{"formula": "Al2CO (11-20) surface", "sg": "P-6m2", "case": "6.9 Å film", "xc": "HSE06@PBE", "VBM depth below vacuum [eV]": 5.88}
{"formula": "orthorhombic WP2 (010) surface", "case": "5.6 Å film", "xc": "DFT-LDA", "near-Fermi-level density of states (DOS, window half-width ≈ 0.2 eV) [states/eV per atom]": 0.830}
{"formula": "B2 ScRh", "sg": "Pm-3m", "case": "(110) surface, 6.8 Å film", "xc": "DFT-LDA", "remark": "doubtful: it includes the strain energy of another functional's geometry", "surface formation energy [J m⁻²]": 1.96}
{"formula": "SnCrTe3", "case": "2D sheet", "xc": "SCAN", "maximum site-projected spin moment [μB]": 3.108}
{"formula": "HfZr2SnO8", "sg": "P-1", "xc": "SevenNet-l3i5 (machine-learned potential)", "enthalpy of formation [eV/atom]": -2.93}
{"formula": "MgZn4S5", "sg": "R3m", "case": "substitutional iodine impurity at the sulfur site (site 1 of 5), 5% I", "xc": "DFT-LDA", "a [Å]": 3.813, "c-axis length [Å]": 47.06, "average bond length at the dopant site (4 nearest neighbors) [Å]": 2.868, "ΔV_atom/V_atom [%]": 2.514}
{"formula": "Ni2Pt6GeSi3", "sg": "Pm", "xc": "PET-OMat-S (machine-learned potential)", "volume per atom [Å3/atom]": 14.6}
{"formula": "SnSi5C6", "sg": "P3m1", "case": "N substituting for C (site 1 of 6), 1 in 18", "xc": "SevenNet-l3i5 (machine-learned potential)", "energy of substitution [eV]": -0.87}
{"formula": "Ti4PdPt3SnSi3", "sg": "R3m", "xc": "DFT (PBEsol)", "reciprocal of the direction-averaged inverse hole effective mass [mₑ]": 0.773, "formation energy referenced to the P-43m phases of Ti4PdPt3Sn4 and Ti4PdPt3Si4 [meV atom⁻¹]": 19.08}
{"formula": "CaCl2", "sg": "P-3m1", "xc": "PBE+D3(BJ)", "volume per atom [Å3/atom]": 27.5, "experimental value": "CaCl2 (Pnnm): volume 28.09 Å³/atom (diffraction)"}
{"formula": "Bi2BrI5", "sg": "Cm", "xc": "PET-OMAD-S+D3(BJ) (machine-learned potential)", "remark": "without LO-TO splitting", "highest phonon wavenumber at q = 0 (without LO–TO splitting) [cm^-1]": 144}
{"formula": "beta-Si3N4 (0001) surface", "case": "4.4 Å film", "xc": "AM05", "VBM depth below vacuum [eV]": 5.76}
{"formula": "rock-salt HfN", "sg": "Fm-3m", "case": "(001) surface, 11.3 Å film", "xc": "PW91", "calculated E_gap [eV]": 0.00, "experimental value": "bulk HfN (Fm-3m): band gap 0 eV (a metal, no gap)"}
{"formula": "In (001) surface", "sg": "Im-3m", "case": "7.4 Å film", "xc": "DFT (PBE)", "remark": "doubtful: the k-mesh, or the interpolation on it, may be too coarse", "near-Fermi-level density of states (DOS, window half-width ≈ 0.2 eV) [states/eV per atom]": 0.350}
{"formula": "D019 Fe3Ga", "xc": "DFT (PBEsol)", "calculated E_gap [eV]": 0.00}
{"formula": "CsCl-type CsI", "case": "neutral cesium monovacancy, 32-atom cell, Cs-rich", "xc": "PW91", "remark": "doubtful: it includes the strain energy of another functional's geometry", "formation energy [eV]": 4.18}